RPBE predicts that C15 ZrCr2 has a Cr spin moment of 0.00 μ_B.

r2SCANh predicts that orthorhombic LiBH4 has a computed band gap of 8.3 eV.

Experimentally, YS (Fm-3m) has a C44 of 30 GPa. LAK predicts that NaCl-type YS has an elastic constant C33 of 228 GPa, an elastic constant C44 of 25.0 GPa and an elastic constant C66 of 25.0 GPa.

DFT-r2SCAN predicts that Na2SrGeS4 (R3c, rhombohedral) has a heat of formation of -1.4 eV atom⁻¹.

revPBE+D3 predicts that Zn2MoO4(TeO3) (P21, monoclinic) (remark: D3 may have made this false) has a unit-cell edge length a of 5.188 Å, a b-axis lattice constant of 8.395 Å, a unit cell dimension c of 7.283 Å and a β angle of 99.33 deg.

Experimentally, BaTiSi3O9 (P-6c2) has a bulk modulus of 117.9 GPa (benitoite, low-pressure hexagonal, single crystal, single-crystal X-ray diffraction compression). rVV10 gives benitoite-type BaTiSi3O9 a bulk modulus K of 114 GPa.

When Ce3Al (P63/mmc) is measured, the volume is 29.27 Å³/atom (diffraction). r2SCAN+D3 predicts that Ce3Al (P63/mmc, hexagonal) has a mean atomic volume of 26 Å³ per atom.

Experimentally, KBiSe2 (alloy, Fm-3m) has a band gap of 0.84 eV (diffuse reflectance). B3LYP gives β-KBiSe2 (lattice parameters and atomic positions from r2SCAN+rVV10) a computed minimum vertical gap between the valence and conduction bands of 2.49 eV.

r2SCAN+rVV10 predicts that EuAuSb (P63/mmc, hexagonal) has a Eu spin moment of 6.89 μ_B.

When CrTe2 (P-3m1) is measured, a = 3.788, c = 6.103 Å (powder X-ray diffraction). DFT-r2SCAN gives 1T-CrTe2 a unit-cell edge length a of 3.855 Å and a unit cell dimension c of 6.247 Å.

Experimentally, ZnGa2Se4 (I-4) has a = 5.496, c = 10.99 Å (defect chalcopyrite, 298 K, structure uncertain). RPBE predicts that defect chalcopyrite ZnGa2Se4 (I-4, tetragonal) has a unit-cell edge length a of 5.733 Å and a unit cell dimension c of 11.225 Å.

In experiments on MoO2 (P21/c), the formation enthalpy is -140 kcal/mol. RPA gives monoclinic MoO2 (P21/c) (on the r2SCAN+U structure) (remark: from bcc Mo and O₂ molecules) a heat of formation of -1.8 eV atom⁻¹.

Experiment gives Na (Im-3m) a bulk modulus of 6.815 GPa (bcc). HSEsol gives Na (Im-3m) a bulk modulus K of 8 GPa.

DFT-PBEsol gives half-Heusler TiNiSb a heat of formation of -0.5 eV atom⁻¹.

As measured, NiO (Fm-3m) has a longitudinal speed of sound of 6.58 km/s (298 K), a transverse speed of sound of 3.65 km/s (298 K) and a Debye temperature of 595 K (single crystal, calorimetric, low-temperature specific heat). PBE+U gives rock-salt NiO a longitudinal wave velocity v_l of 6.90 km s⁻¹, a transverse acoustic velocity of 3.83 km s⁻¹ and a Debye temperature θ_D of 596 K.

As measured, HoPt3 (Pm-3m) has a = 4.058 Å (diffraction). revPBE gives HoPt3 (Pm-3m) a unit-cell edge length a of 4.130 Å.

Experimentally, PbBr2 (Pnma) has a formation enthalpy of -277.4 kJ/mol (298 K). r2SCAN+D3 gives orthorhombic PbBr2 a heat of formation of -1.1 eV atom⁻¹.

PBE+D3 gives iridarsenite (IrAs2) a heat of formation of -0.5 eV atom⁻¹.

r2SCAN+rVV10, corrected for spin-orbit coupling predicts that EuRu4Sb12 (Im-3) has a heat of formation of -0.4 eV atom⁻¹.

r2SCAN+rVV10 predicts that Eu3Sb4S9 (Pnma) has a net magnetic moment μ of 1.3 Bohr magnetons per atom.

Experiment gives GdPd (Cmcm) a = 3.736, b = 10.55, c = 4.548 Å (diffraction, on the paper's own axes). vdW-DF3-opt2 gives GdPd (Cmcm) a unit-cell edge length a of 3.746 Å, a b-axis lattice constant of 10.641 Å and a unit cell dimension c of 4.527 Å.

When Tl (P63/mmc) is measured, the C33 is 52.8 GPa (single crystal, 300 K, ultrasonic pulse-echo), the C44 is 7.27 GPa (alpha, hcp, single crystal, 295 K, adiabatic) and the C66 is 2.7 GPa (hcp, 300 K). r2SCAN+D4 predicts that Tl (P63/mmc) has an elastic constant C33 of 55.4 GPa, an elastic constant C44 of 8.0 GPa and an elastic constant C66 of 3.5 GPa.

Experiment gives HfN (Fm-3m) a C44 of 150 GPa (295 K, neutron scattering). OFR2 gives rock-salt HfN an elastic constant C33 of 628 GPa, an elastic constant C44 of 117 GPa and an elastic constant C66 of 117 GPa.

Experimentally, CaZnOS (P63mc) has a = 3.757 Å (hexagonal). AM05 gives CaZnOS (P63mc) a unit-cell edge length a of 3.735 Å and a unit cell dimension c of 11.297 Å.

DFT-r2SCAN gives tetragonal scheelite BiVO4 a cohesive energy of 5.15 eV atom⁻¹.

When HgSb4S8 (C2/c) is measured, the band gap is 1.68 eV (powder, diffuse reflectance absorption edge). PBE0 predicts that HgSb4S8 (C2/c, monoclinic) has a computed band gap of 2.9 eV.

Experimentally, La3CuO2S3 (Pnma) has a volume of 19.20 Å³/atom (diffraction). HSE06+D3 gives La3CuO2S3 (Pnma) a mean atomic volume of 18 Å³ per atom.

PBE+D3 gives CeVO4 (I41/amd) a net magnetic moment μ of 0.2 Bohr magnetons per atom.

r2SCAN+D3 predicts that monoclinic TlGaSe2 (remark: D3 may have made this false) has a heat of formation of -0.7 eV atom⁻¹.

In experiments on InGaO3 (β-Ga2O3 type, C2/m), the band gap is 3.3 eV (approximate). HLE17 gives hexagonal InGaO3 (r2SCAN-optimized structure) a computed minimum vertical gap between the valence and conduction bands of 2.63 eV.

Experimentally, Pd (Fm-3m) has a = 3.89 Å (cubic). r2SCAN+D4 gives face-centered cubic Pd a unit-cell edge length a of 3.902 Å.

As measured, ZrNiSn (F-43m) has a = 6.113 Å (high-resolution synchrotron powder diffraction). MS2 predicts that half-Heusler ZrNiSn (F-43m, cubic) has a unit-cell edge length a of 6.089 Å.